Computed values

HSE06 run on BrInO4Sb2 (P4/mmm), neutral antisite antimony on the indium sublattice (SbIn), periodic cell with 32 atoms finished: theoretical widest gap near the Fermi level = 1.757 eV, theoretical gap between filled and empty levels = 1.757 eV
HSE06 run on As2CuGa3Se2 (P-4m2), bismuth-on-arsenic substitution (BiAs), on 1 of 8 sublattice sites finished: theoretical widest gap near the Fermi level = 0.678 eV, theoretical gap between filled and empty levels = 0.678 eV
HSE06 run on chalcopyrite As2SnZn (I-42d), tantalum-on-tin substitution (TaSn), on 1 of 8 sublattice sites (remark: doubtful) finished: theoretical widest gap near the Fermi level = 0.339 eV [measured: undoped As2SnZn (I-42d): band gap = 0.75 eV]
HSE06 run on ordered CdS0.5Se0.5 (Pmm2), neutral vacant selenium site (VSe) (site 1 of 3), periodic cell with 32 atoms finished: theoretical widest gap near the Fermi level = 1.984 eV, theoretical gap between filled and empty levels = 1.984 eV
HSE06 run on Cd3PbSe2Te2 (Pm), neutral selenium interstitial (Se_{i}), periodic cell with 32 atoms finished: theoretical widest gap near the Fermi level = 1.733 eV, theoretical gap between filled and empty levels = 1.733 eV
AM05+U run on scheelite-type GeO4Zr finished: theoretical widest gap near the Fermi level = 3.949 eV, theoretical gap between filled and empty levels = 3.949 eV
PBEsol0 run on Sc7NiCl12 (R-3), Zr substituting for Sc (next to 6 Cl), 1 in 14 (remark: doubtful) finished: theoretical widest gap near the Fermi level = 1.043 eV
SOGGA run on Al4CO4 (Cmc2_1) finished: theoretical widest gap near the Fermi level = 3.800 eV, theoretical gap between filled and empty levels = 3.800 eV
r²SCAN+rVV10 run on SnSSe (Pm) finished: theoretical widest gap near the Fermi level = 1.046 eV, theoretical gap between filled and empty levels = 1.046 eV [measured: SnSSe (alloy, P-3m1): band gap = 1.59 eV (nanostructure, diffuse reflectance)]
PBEsol run on CdMg2Te4Zn (Amm2), neutral vacant tellurium site (VTe) (next to 1 Cd, 2 Mg and 1 Zn), periodic cell with 48 atoms finished: theoretical widest gap near the Fermi level = 1.515 eV, theoretical gap between filled and empty levels = 1.515 eV
EV93 run on AgBC4N4 (P-43m) finished: theoretical widest gap near the Fermi level = 4.425 eV, theoretical gap between filled and empty levels = 4.425 eV
HSE06 run on PtS (P4_2/m), copper-on-platinum substitution (CuPt) (site 2 of 3), on 1 of 16 sublattice sites finished: theoretical widest gap near the Fermi level = 0.714 eV, theoretical gap between filled and empty levels = 0.000 eV [measured: undoped PtS (tetragonal, B17, P42/mmc): optical gap = 0.8 eV (polycrystal)]
r²SCAN+SOC run on Ga7Te10 (R32), Au substituting for Te (site 2 of 5), 1 in 20 finished: theoretical widest gap near the Fermi level = 0.859 eV, theoretical gap between filled and empty levels = 0.000 eV
r2SCAN run on Al2InN3 (R3), neutral vacant nitrogen site (VN) (site 4 of 4), periodic cell with 24 atoms (remark: doubtful: the moment doesn't fit the electron count, so bands are partly filled on this k-mesh) finished: theoretical widest gap near the Fermi level = 2.199 eV, theoretical gap between filled and empty levels = 0.000 eV
PBEsol run on Cl2CsF2K (I4mm), neutral antisite potassium on the cesium sublattice (KCs), periodic cell with 30 atoms finished: theoretical widest gap near the Fermi level = 2.916 eV, theoretical gap between filled and empty levels = 2.916 eV
HSE06 run on Bi2F8Zn (C2/m), oxygen-on-fluorine substitution (OF) (next to 1 Bi and 1 Zn), on 1 of 32 sublattice sites finished: theoretical widest gap near the Fermi level = 3.464 eV, theoretical gap between filled and empty levels = 3.464 eV, net spin moment of the cell = 1 μB, largest spin moment on one atom = 0.869 μB